Simulation summary

- zinc-blende Si0.5Ge0.5(1 1 0), 15.9 Å film, hydrogen-capped: PBE0@PBE theoretical VBM–CBM gap 2.17 eV; vs experiment: Si0.5Ge0.5 (alloy, amorphous): optical gap 1.45 eV (film, hydrogenated a-Si,Ge:H, about 50 at.% Ge, glow discharge, Tauc plot)
- Pb2TeS in C2/m: DFT-LDA theoretical VBM–CBM gap 0.45 eV
- wurtzite cadmium(II) selenide(11-20) in No. 186, 4.3 Å film: HSE06@PBE theoretical VBM–CBM gap 2.95 eV; vs experiment: bulk CdSe (hexagonal, P63mc): band gap 1.74 eV
- niobium(II) oxide (NbO) in No. 221, (1 1 0) surface, 10.9 Å film: r2SCAN meta-GGA theoretical VBM–CBM gap 0.00 eV; vs experiment: bulk NbO (Pm-3m): band gap 0 eV (a metal, no gap)
- ordered In0.5Ga0.5S in No. 160, two-dimensional structure, 2 layers: HSE06@PBE theoretical VBM–CBM gap 2.21 eV
- strontium monotelluride (SrTe), thin (110)-oriented layer, about 9 Å thick: r2SCAN meta-GGA theoretical VBM–CBM gap 2.04 eV
- RbBS3 in P21/c: HSE06@PBE theoretical VBM–CBM gap 3.49 eV
- SnCaCs2Br6 in No. 123: HSE06@PBE theoretical VBM–CBM gap 1.84 eV
- Si2CGe in P3m1, (11-20) surface, 6.8 Å film: GGA-PBEsol (remark: doubtful: the gap is so narrow that the bands may be crossed or inverted) theoretical VBM–CBM gap 0.09 eV
- WMoSe4 in Pmma, sheet, 1 layer: rev-vdW-DF2 theoretical VBM–CBM gap 1.50 eV; vs experiment: Mo0.5W0.5Se2 (monolayer, P63/mmc): optical gap 1.65 eV (monolayer, 12 K, photoluminescence)
- ordered Bi2Se0.5S2.5 in No. 6: HSE06@PBE theoretical VBM–CBM gap 0.93 eV
- Sn2GeSe6 in No. 12, two-dimensional structure, 2 layers: HSE06 hybrid DFT theoretical VBM–CBM gap 0.87 eV
- pyrite-type platinum diphosphide(0 0 1), 5.7 Å film: GGA-PBEsol theoretical VBM–CBM gap 0.50 eV
- zinc-blende MgSe in F-43m: r2SCAN meta-GGA theoretical VBM–CBM gap 3.34 eV; vs experiment: band gap 4.0 eV (zincblende)
- cadmium dichloride (CdCl2) in No. 166, two-dimensional structure, 2 layers: HSE06@PBE theoretical VBM–CBM gap 5.09 eV; vs experiment: bulk CdCl2 (R-3m): band gap 6.4 eV (single crystal, near-normal-incidence reflectance)
- WRe2S3Se3, sheet: DFT-LDA theoretical VBM–CBM gap 0.22 eV
- SnNiCoSi(1 1 0) in No. 99, 4.5 Å film: GGA-PBE theoretical VBM–CBM gap 0.00 eV
- NbTi2N3 in No. 139: WC theoretical VBM–CBM gap 0.00 eV
- Na10In2Se3S5 in P1: HSE06@PBE theoretical VBM–CBM gap 2.72 eV
- TlAg in Pm-3m: GGA-PBEsol theoretical VBM–CBM gap 0.00 eV
- Ti2NbC3 in Immm: GGA-PBEsol theoretical VBM–CBM gap 0.00 eV
- carbon dioxide (CO2), thin (0001)-oriented layer, about 8 Å thick: HSE06@PBE theoretical VBM–CBM gap 7.59 eV
- TaTiS2Se2 in C2/m, sheet, 2 layers: DFT-LDA theoretical VBM–CBM gap 0.00 eV
- Ni4CoFe3B4 in No. 38: LAK theoretical VBM–CBM gap 0.00 eV